Calculated properties

α-GeSe in Pnma, No. 62, biaxial ε∥ = +2%, (100) plane
functional: HSE06@PBE
calculated direct band gap: 1.524 eV
expt.: unstrained GeSe (Pnma): smallest direct gap = 1.15 eV (single crystal, room-temperature absorption)

ZrSiO4 in Cmmm
functional: PBEsol
lattice parameter a: 6.373 angstrom
cell length b: 6.551 angstrom
unit-cell edge length c: 2.958 angstrom
volumetric mass density: 4.929 g/cm^3
mean nearest-neighbor separation: 1.857 angstrom
distance from silicon to the closest atom in its first coordination shell: 1.776 angstrom
expt.: ZrSiO4 (zircon, I41/amd): density = 4.6 g/cm³ (natural zircon sand grains)

Eu2Zn3Sn in Pmc21
functional: PBE+U
net spin moment: 2.39 μ_B/atom

Ti2ZrS3Se3 in P3m1, No. 156, under uniaxial strain of +3% in the [1-100] direction
functional: rev-vdW-DF2
E_strained − E_unstrained: 5.393 meV atom⁻¹
longitudinal stress in uniaxial tension (+) or compression (−): 2.938 GPa

HfSSe, 2D sheet, ε_biax = -0.5% in plane
functional: LDA
remark: without LO-TO splitting
highest Γ-point phonon frequency: 318 1/cm

Ga2Al3N4As in Imm2, No. 44
functional: MACE-MPA-0 (machine-learned potential)
volume: 13.1 Å³/atom

EuSn3 in P4/mmm
functional: PBEsol
E_form: -0.60 eV per atom
expt.: EuSn3 (AuCu3 type, Pm-3m): formation enthalpy = -50.48 kcal/mol

AgGaOS in Pmm2, No. 25, biaxial ε∥ = -3.6%, (010) plane
functional: PBE
DOS near EF (about ±0.2 eV): 0.121 states/eV per atom

CuAl2-type Ta2Ni
functional: PBEsol
DOS near EF (about ±0.2 eV): 0.983 states/eV per atom

Na2HgCl3 in P-3m1, No. 164
functional: PBEsol
DOS near EF (about ±0.2 eV): 0.737 states/eV per atom

Ag2H6SeSO10 in P1, No. 1
functional: rev-vdW-DF2
calculated direct band gap: 1.602 eV

TiWAl6 in P4/mmm, No. 123
functional: PET-OMAD-S (machine-learned potential)
G_VRH: 62.75 GPa
E_Hill: 161.2 GPa
elastic constant C11: 174.7 GPa
elastic constant C12: 147.3 GPa
elastic constant C13: 57.14 GPa
elastic constant C33: 251.9 GPa

monoclinic ZrO2 in P21/c, +1.6% biaxial strain in the (010) plane, other dimensions held
functional: PBE0@PBE
calculated direct band gap: 6.409 eV
expt.: unstrained ZrO2 (monoclinic, P21/c): smallest direct gap = 5.3 eV (electron energy loss spectroscopy)

Rb6BiAs in P4/mmm, No. 123, pressure: 3 GPa
functional: r²SCAN+D4+SOC
calculated direct band gap: 0.764 eV

GeSiO4 in F-43m
functional: revPBE
average electron effective mass: 0.52 m₀

K5Cd2As3 in I4/mmm, No. 139
functional: MS2
calculated energy band gap: 0.00 eV

ZnSiN2 in P-6m2, No. 187
functional: PBE
remark: doubtful
DOS near EF (about ±0.2 eV): 0.109 states/eV per atom

L12 NiPt3 in Pm-3m, No. 221
functional: PBEsol
remark: doubtful
net spin moment: 0.31 μ_B/atom

WSSe in P3m1, No. 156
functional: PBE+D3(BJ)
reciprocal of the direction-averaged inverse hole effective mass: 0.730 m₀

In2S2Se in Cc, -1.5% biaxial strain in the (001) plane
functional: PBEsol
largest S–ligand distance in the first coordination shell: 2.778 angstrom
lattice strain perpendicular to the (001) planes: 1.473 %

YNb in Cm, No. 8, under uniaxial strain of -1% in the [100] direction
functional: PBE
lattice parameter a: 9.224 angstrom
cell length b: 6.047 angstrom
unit-cell edge length c: 6.032 angstrom
volumetric mass density: 6.147 g/cm^3
mean nearest-neighbor separation: 2.896 angstrom
distance from niobium to the closest atom in its first coordination shell: 2.590 angstrom

Li2BiSbO6 in R3, No. 146, biaxial ε∥ = -1.6%, (0001) plane
functional: LDA
average electron effective mass: 0.46 m₀

Pb4SSeTe2 in Pmm2, +0.8% biaxial strain in the (001) plane
functional: PBE
volume: 32.4 Å³/atom

cubic SrHfO3 in Pm-3m, No. 221
functional: PBEsol
volume: 13.8 Å³/atom

clinoenstatite (MgSiO3) in P21/c, -0.8% biaxial strain in the (010) plane
functional: r2SCAN
E_strained − E_unstrained: 1.085 meV atom⁻¹
⟨σ∥⟩ (tension positive): -2.116 GPa

HfPtSSe3, 2D sheet, ε_biax = +3% in plane
functional: HSE06@PBE
calculated direct band gap: 1.803 eV

Zn4Hg2SeSTe4 in C2, No. 5
functional: r2SCAN
reciprocal of the direction-averaged inverse hole effective mass: 0.166 m₀

Cu2GaAl2 in P3m1, No. 156, pressure: 6 GPa
functional: LAK
DOS near EF (about ±0.2 eV): 0.212 states/eV per atom

Ti2Nb3CrN6 in P3m1, No. 156, +2% axial strain along [11-20] at fixed cross-section
functional: WC
calculated energy band gap: 0.00 eV

MgPb4S3Se2 in Cm, No. 8
functional: PBE
volume: 26.6 Å³/atom

TiMo2VTe8 in Pm, -1.2% biaxial strain in the (001) plane
functional: PBE+D3(BJ)
calculated energy band gap: 0.00 eV

NbCoCu in Imma, No. 74
functional: r2SCAN
DOS near EF (about ±0.2 eV): 0.981 states/eV per atom
spin polarization near the Fermi level: 4.99 %
largest on-site spin moment: 1.413 Bohr magnetons